- B27-TiB: r2SCAN+rVV10 volume 10.5 Å^3/atom [observed: volume = 10.67 Å³/atom (diffraction)]
- Lu2AlSi2 (Immm): PBEsol volume 18.5 Å^3/atom [observed: volume = 19.07 Å³/atom (diffraction)]
- YGa2Ge2 (I4/mmm): r²SCAN volume 20.3 Å^3/atom
- Nb3CoAl3Si2 (P-62m): SG4 volume 14.4 Å^3/atom
- TaSi4C5 (P3m1): PET-OMat-S (machine-learned potential) volume 11.2 Å^3/atom
- TaVGe (I4/mmm): r2SCAN+rVV10 volume 15.1 Å^3/atom
- Mg2ZnC3N6 (C2/m): HSEsol volume 10.6 Å^3/atom
- Na3AgAu2F6 (C2/m): r²SCAN volume 14.9 Å^3/atom
- Ni5Li (P4/mmm): r²SCAN volume 10.9 Å^3/atom
- CrCdInF6 (P312): HSE06 volume 17.9 Å^3/atom
- ordered Cd0.25Hg0.25Zn0.5S (R3m), -4.5% uniaxial strain along [11-20]: LDA volume 21.1 Å^3/atom
- RbKMgH4 (I4mm): r2SCAN+D3(BJ) volume 16.0 Å^3/atom
- CaCu2SiP (I4mm): r²SCAN volume 15.7 Å^3/atom
- ordered Sn0.4Si0.4Ge0.2 (R3m): PBEsol volume 26.1 Å^3/atom
- ordered Hg0.75Zn0.25S0.5Te0.5 (Pmm2), +2.4% biaxial strain in the (001) plane: PET-OMat-S+D3(BJ) (machine-learned potential) volume 28.8 Å^3/atom
- ZrInSn (Cmcm): HSE06 volume 22.5 Å^3/atom